First-principles data

Al<sub>5</sub>Cu<sub>2</sub>IrNi<sub>2</sub> [Cm], (001)-plane biaxial strain: +1% by PBE => longest distance from Al to its first shell of neighbours 3.139 Å, strain normal to the (001) plane -0.652 %
CsF<sub>4</sub>Y [R-3m] by PET-MAD-S 1.6+D3(BJ) (machine-learned potential) => volume 18.2 Å³ per atom
AlKO<sub>6</sub>ScTa [P4mm] by MACE-MPA-0 (machine-learned potential) (remark: without LO-TO splitting) => highest zone-center phonon 770 cm⁻¹
K<sub>3</sub>Bi (potassium bismuthide) [Fm-3m], at 2 GPa by PBEsol (remark: doubtful) => hole mass (harmonic mean over directions) 0.302 m_e
Cd2SeTe [P-4m2] by BLYP => shear modulus (Hill average) 13.58 GPa, Young's modulus (Hill average) 36.09 GPa, energy relative to the P3m1 structure -7.94 meV/atom, Poisson's ratio (Hill average) 0.329, longitudinal speed of sound in a polycrystal 3.225 km/s
ReSeTe [P3m1], keeping the WSeTe lattice by PBE+D3(BJ) => density of states within about 0.4 eV of the Fermi level 0.817 states/eV per atom, spin polarisation near the Fermi level 5.64 %, largest spin moment on one atom 0.469 μB
AuCu<sub>9</sub>Ga<sub>2</sub> [P3m1] by PBE+D3(BJ) (remark: doubtful) => density of states within about 0.4 eV of the Fermi level 0.322 states/eV per atom
Mo<sub>3</sub>NbS<sub>7</sub>Se [Pm], (001)-plane biaxial strain: +3% by rev-vdW-DF2 => volume 19.3 Å³ per atom
Be<sub>3</sub>CdS<sub>3</sub>Se [R3m], keeping the Be<sub>3</sub>ZnS<sub>3</sub>Se lattice by PBEsol => static dielectric constant 9.2
TaN (tantalum nitride) [P6<sub>3</sub>/mmc] by r²SCAN => density of states within about 0.2 eV of the Fermi level 0.246 states/eV per atom, mean Fermi velocity 4.992 10⁵ m/s, shear modulus (Hill average) 211.7 GPa, Young's modulus (Hill average) 528.1 GPa, energy relative to the P-62m structure 295.1 meV/atom, Poisson's ratio (Hill average) 0.248; vs measured: TaN (hexagonal): Young's modulus 590 GPa
AlBN<sub>2</sub> [P-3m1] by LDA => calculated band gap 1.94 eV
SnS<sub>2</sub> (tin disulfide), two-dimensional crystal, ε<sub>biax</sub> = +1.5% in plane by HSE06@PBE => electron affinity 5.01 eV
V2SiGe3 [Amm2] by PBE+SOC => density of states within about 0.2 eV of the Fermi level 0.449 states/eV per atom
4H-Ge [P63/mmc] by PBEsol => volume 23.2 Å³ per atom; vs measured: Ge (Fd-3m): volume 22.64 Å³/atom (298 K, diffraction)
ordered Mg<sub>0.5</sub>Zn<sub>0.5</sub>O [C2/m] by rigid-ion Morse (force field) => volume 9.3 Å³ per atom
ordered In<sub>0.5</sub>Al<sub>0.5</sub>N [P-6m2] by r²SCAN => lattice constant a 3.557 Å, lattice constant c 4.603 Å, density 5.589 g/cm³, mean distance to the nearest neighbour 2.054 Å